Calculated properties

## ordered AlSb0.6As0.4 (Cm), +0.75% biaxial strain parallel to (001)
PBEsol results
volume: 27 Å³ per atom

## NbPdSi (I4mm)
r2SCAN+SOC results
volume: 15 Å³ per atom

## ZnSc3Ru2 (P4/mmm)
vdW-DF2 results
volume: 18 Å³ per atom

## CeSnO4 (P4/mmm), -3% biaxial strain parallel to (001)
HSE06 results
volume: 11 Å³ per atom

## CsZn4BiAs2 (P4/mmm)
LDA results
volume: 24 Å³ per atom

## tetragonal BaO2 (I4/mmm), -1.5% uniaxial strain along [110]
CHGNet 0.3.0 (machine-learned potential) results
volume: 17 Å³ per atom
experiment: unstrained BaO2 (I4/mmm): volume = 16.52 Å³/atom (diffraction)

## B2AsSb (R3m)
r2SCAN+rVV10 results
volume: 16 Å³ per atom

## ordered PbZnSe1.5Te0.5 (Pm)
LDA results
volume: 27 Å³ per atom

## PtNi5 (P-6m2), -0.75% biaxial strain parallel to (0001)
HSEsol results
remark: doubtful
volume: 12 Å³ per atom

## Ta4C3O (Pm-3m)
PBEsol results
volume: 11 Å³ per atom

## NaAlAsH (P63mc), at 6 GPa
rSCAN results
volume: 16 Å³ per atom

## Na2PbGeCl6 (R3)
r2SCAN+rVV10 results
volume: 27 Å³ per atom